Simulation summary

B1 InN by DFT-PBEsol -> mean atomic volume 12.6 A^3/atom [observed: InN (P63mc): volume = 15.39 Å³/atom (diffraction)]
Heusler TiCo₂Sn by CHGNet 0.3.0 (machine-learned potential) -> mean atomic volume 14.1 A^3/atom [observed: volume = 13.91 Å³/atom (diffraction)]
HfZrO₄ (space group No. 7) by DFT-PBE -> mean atomic volume 11.4 A^3/atom
BeGeAs₂ (space group No. 160) by PET-MAD-S 1.6 (machine-learned potential) -> mean atomic volume 20.0 A^3/atom